cubic Cu$_2$LiSi [Fm-3m], Cu-site Cd (CdCu), 1 out of 16 | PBEsol (remark: doubtful) | substitution energy: 1.16 eV
PbBi2Po4 [R-3m] | rVV10 | lowest zone-center optical phonon frequency (negative if imaginary): 28.27 cm⁻¹
rhombohedral dichromium carbide [R-3m], C-site P (PC), 25% P-doped | r2SCAN | cell length a: 2.982 Å | cell parameter along the c axis: 12.09 Å | ⟨d$_{NN}$⟩ (dopant site, 6-fold coordination): 2.199 Å | ΔV$_{atom}$/V$_{atom}$: 7.261 %
tetragonal zinc cyanamide [I-42d] | r2SCAN | volume: 13.1 Å³/atom; vs measured: volume = 13.16 Å³/atom (293 K, diffraction)